Calculated properties

Task: estimate the HSEsol result for the (100) Pt2AgB surface (P21/m, No. 11) (d_slab = 11.2 Å).
Answer: computed electronic band gap 0.00 eV

Task: estimate the LDA (VWN) result for WPt3Cu2 (P4/mmm).
Answer: computed electronic band gap 0.00 eV

Task: estimate the DFT (PBEsol) result for monoclinic TbHO2 (remark: doubtful: the gap is so narrow that the bands may be crossed or inverted).
Answer: computed electronic band gap 0.12 eV

Task: estimate the DFT (PBEsol) result for Rb2KRhF6 (Fm-3m, No. 225).
Answer: computed electronic band gap 2.16 eV

Q: What does HSE06 hybrid DFT give for the (100) RhCoP surface (P4/nmm, No. 129) (d_slab = 3.5 Å)?
A: The computed electronic band gap is 0.00 eV.

Q: What does HSE06 hybrid DFT give for BaZn2SiGeO7 (P21/m, No. 11)?
A: The computed electronic band gap is 4.86 eV.

Task: estimate the HSE06 hybrid DFT result for a (010) film of La3Au2As4 (about 8 Å thick (on the ordered crystal's own axes), with P for the outermost As).
Answer: computed electronic band gap 0.00 eV

Q: What does DFT-LDA give for a 2D form of AlB7N4P4 (Cm, No. 8) (2 monolayers)?
A: The computed electronic band gap is 0.00 eV.

Task: estimate the HSE06 hybrid DFT result for the (110) In2V2O7 surface (C2/m, No. 12) (d_slab = 15.4 Å) (remark: doubtful: the cells may be in different spin or electronic states, so their differences needn't come from the stated change).
Answer: computed electronic band gap 0.56 eV

Task: estimate the HSE06 hybrid DFT result for Cs3Ag2Cl3Br2 (I4/mmm, No. 139).
Answer: computed electronic band gap 3.01 eV

Q: What does HSE06 hybrid DFT give for the (100) surface of Ac4CoCl5 (Immm) (8.0 Å film)?
A: The computed electronic band gap is 0.44 eV.

Q: What does HSE06 hybrid DFT give for the (11-20) NiAs-type BaO surface (d_slab = 3.7 Å)?
A: The computed electronic band gap is 1.97 eV.
Experimentally, bulk BaO (rocksalt, Fm-3m) has a band gap of 4.0 eV.

Task: estimate the HISS result for the (010) Ga6P5Sb surface (Cm, No. 8) (d_slab = 5.9 Å).
Answer: computed electronic band gap 0.62 eV

Task: estimate the HISS+SOC result for the (100) HfNb2Si2 surface (P4/mbm, No. 127) (d_slab = 10.2 Å).
Answer: computed electronic band gap 0.00 eV

Q: What does r2SCAN meta-GGA give for a thin film exposing the (010) face of Sr3Al2Ge2 (roughly 7 Å in thickness, outermost Al sites occupied by Ga)?
A: The computed electronic band gap is 0.00 eV.

Task: estimate the AM05 result for the (010) TiNbMoCo surface (Imm2, No. 44) (d_slab = 6.4 Å).
Answer: computed electronic band gap 0.00 eV

Task: estimate the HSE06 hybrid DFT result for the (010) RbAg2Cl3 surface (Immm, No. 71) (d_slab = 8.2 Å).
Answer: computed electronic band gap 3.71 eV

Task: estimate the HSEsol result for the (110) LiAlSe2 surface (I-42d, No. 122) (d_slab = 8.3 Å).
Answer: computed electronic band gap 3.76 eV
Experimentally, bulk LiAlSe2 (Pna21) has a band gap of 3.6 eV (powder, optical band gap).

Q: What does HSE06 hybrid DFT give for the (010) SrCuInSe3 surface (P21/m, No. 11) (d_slab = 8.1 Å)?
A: The computed electronic band gap is 2.26 eV.

Q: What does DFT (PBEsol) give for NiBi2O6 (P42/mnm, No. 136)?
A: The computed electronic band gap is 0.00 eV.

Task: estimate the r2SCAN meta-GGA result for the (110) Y4AgIn surface (P4/mmm, No. 123) (d_slab = 10.0 Å).
Answer: computed electronic band gap 0.00 eV

Q: What does DFT (PBEsol) give for the (110) surface of MgLa2Zn (P4/mmm) (8.0 Å film)?
A: The computed electronic band gap is 0.00 eV.

Q: What does HISS give for the (0001) Mg3YCu3 surface (P63/m, No. 176) (d_slab = 8.7 Å)?
A: The computed electronic band gap is 0.00 eV.

Task: estimate the HSE06 hybrid DFT result for the (010) VO2 surface (P-1, No. 2) (d_slab = 15.0 Å) (remark: doubtful).
Answer: computed electronic band gap 1.74 eV
In experiments on bulk VO2 (P-1), the band gap is 0.6 eV (infrared micro-reflectance and micro-ellipsometry).

Task: estimate the HISS result for the (001) surface of YScN2 (I41/amd) (13.9 Å film).
Answer: computed electronic band gap 1.60 eV

Q: What does ωB97X give for MgGe2O5 (C2/c, No. 15)?
A: The computed electronic band gap is 9.59 eV.

Q: What does r2SCAN meta-GGA give for the (110) HfRhCuAl surface (F-43m, No. 216) (d_slab = 6.6 Å)?
A: The computed electronic band gap is 0.00 eV.

Task: estimate the r2SCAN meta-GGA result for the (10-10) Rh2Co surface (P-3m1, No. 164) (d_slab = 4.6 Å).
Answer: computed electronic band gap 0.00 eV

Task: estimate the HSE12 result for the (0001) surface of Na3ScBr6 (P-31c) (12.9 Å film).
Answer: computed electronic band gap 5.43 eV

Q: What does HSE06 hybrid DFT give for the (001) tetragonal BaMoO4 surface (d_slab = 9.5 Å)?
A: The computed electronic band gap is 5.63 eV.
As measured, BaMoO4 (I41/a) has an optical gap of 4.43 eV (at an unstated temperature, by optical absorption, on a single crystal).

Q: What does PBEsol+DMFT give for the (110) ScCoPtGa surface (F-43m, No. 216) (d_slab = 4.3 Å)?
A: The computed electronic band gap is 0.00 eV.

Task: estimate the TASK result for CsNaLi4Bi2 (P3m1).
Answer: computed electronic band gap 1.50 eV